Calculated properties

According to r²SCAN+rVV10, cubic cesium lead tribromide has a density ρ of 4.73 g/cm^3, an energy above the convex hull of competing phases of 36 meV atom⁻¹ and an E_coh of 3.12 eV per atom. Experimentally, CsPbBr3 (orthorhombic, Pnma) has a density of 4.86 g/cm³.

At the DFT-PBE level, Rh3ErB2 (P6/mmm) shows an average volume per atom of 13.2 Å³/atom. Experimentally, Rh3ErB2 (C2/m) has a volume of 12.79 Å³/atom (diffraction).

At the DFT-r2SCAN level, Be3Co2Si (C2) shows a net spin moment of 0.00 μB per atom.

At the PBEsol+U+V level, Rb2FeF4 (I4/mmm) (element: Fe) shows an average U value from linear response theory of 6.60 eV, a mean linear-response V (metal–ligand) of 1.32 eV and a d character of the VBM (PBEsol+U+V) of 84 %.

At the DFT-r2SCAN level, CrZr2H6 (I4/mmm) (non-spin-polarized) shows a density ρ of 5.62 g/cm^3, an E_coh of 3.56 eV per atom and a DOS at the Fermi level of 0.338 per eV per atom.

According to DFT-HSE06, Hg2CuCsSe3 (P42/mmc) has an average volume per atom of 29.3 Å³/atom.

At the DFT-PBE level, H3BOF4 (Cc) shows an average volume per atom of 12.9 Å³/atom. Experiment gives H3BOF4 (P-1) a volume of 9.84 Å³/atom (diffraction).

According to DFT-r2SCAN, Li2Co2P3O11 (P1) has a net spin moment of 0.00 μB per atom.